Simulation summary

Ba$_{4}$O$_{18}$Sb$_{3}$Sr$_{2}$Y$_{3}$ (space group P1, #1) by r2SCAN → electronic permittivity by r2SCAN 3.88
CY$_{3}$ (space group R-3m, #166) by vdW-DF3-opt2 → density 4.66 g/cm³, states at Fermi level 1.099 per eV per atom
Ag$_{2}$HgO$_{2}$ (space group P4$_{3}$2$_{1}$2, #96) by r2SCAN → bulk modulus 54 GPa
chalcopyrite AgGaTe$_{2}$, (110) surface plane by HSE06, as a correction to r²SCAN+rVV10 → ionisation energy by HSE06 5.35 eV, electron affinity by HSE06 at the most stable face 3.96 eV
FeMn$_{2}$Sn$_{3}$ (space group Cmmm, #65), (001) surface plane by r2SCAN (remark: on the Mn2FeSn side of (001), next to Fe and Mn) → energy of CO2's fragments side by side in r2SCAN -1.42 eV
GaLuO$_{3}$ (space group P6$_{3}$cm, #185) by derived from HSE06, and from the study of doping limits (r²SCAN, against HSE06's band edges) → span between the two doping limits 3.56 eV
Ag$_{2}$HgS$_{2}$Se$_{2}$Sn (space group C2, #5) by HSE06 → computed least direct gap 0.72 eV, computed band gap with spin-orbit coupling 0.69 eV
orthorhombic perovskite GaO$_{3}$Y, (120) surface plane by r²SCAN+rVV10 → surface energy 1.80 J/m2
NbTi$_{2}$Zn (space group Fm-3m, #225) by r2SCAN → shear modulus 39 GPa, Young's modulus 105 GPa
Ag$_{16}$OsS$_{8}$Se$_{16}$Sn$_{7}$ (space group Pm, #6) by r²SCAN+rVV10 → bulk modulus 49 GPa
Ca2Rh3As3 (space group Immm) by r2SCAN → net magnetic moment 0.00 μB/atom
Co$_{3}$Ga$_{2}$MnV$_{2}$ (space group Pn-3m, #224), (110) surface plane by RPBE → adsorption energy of CO by RPBE -1.758 eV
Sb$_{2}$Sn$_{2}$Te$_{5}$ (space group P-3m1, #164) by LDA → bulk modulus 47 GPa
Au$_{8}$Sn$_{3}$ (space group C2/m, #12) by r²SCAN+rVV10 → bulk modulus 108 GPa
CdO$_{3}$Zn$_{2}$ (space group Cmc2$_{1}$, #36), (010) surface plane by r2SCAN → ionization energy 5.77 eV
NaS$_{2}$Sc (space group R-3m, #166) by r2SCAN → net magnetic moment 0.00 μB/atom
ZrO2 (space group Pca21) by HSE06 → computed band gap 5.50 eV; vs expt.: ZrO2 (phase not stated): band gap 5.8 eV
TaAl15Sb12As4 (space group R3m) by r²SCAN+rVV10 → volume 27.7 Å³/atom
Ge$_{2}$Hf$_{2}$Zr (space group P4/mbm, #127) by r2SCAN → bulk modulus 138 GPa
STa$_{6}$ (space group P-1, #2) by r2SCAN → volume 17.5 Å³/atom; vs expt.: volume 17.26 Å³/atom (diffraction)
Ta5Mo4Fe (space group R-3m), (10-17) surface by r2SCAN → surface energy 3.01 J/m2
tetragonal Be$_{12}$Ti by r2SCAN → bulk modulus 129 GPa; vs expt.: bulk modulus 117 GPa
Ni$_{4}$ScSi (space group Cmmm, #65), H in an interstitial position by r2SCAN → binding energy of one added H atom 0.11 eV, volume that one added H atom takes up 2.7 Å³, change of the cell's net moment with one H atom added 0.00 μB
CoMn$_{2}$Sn (space group Imm2, #44), (112) surface plane by r2SCAN → surface energy 1.03 J/m2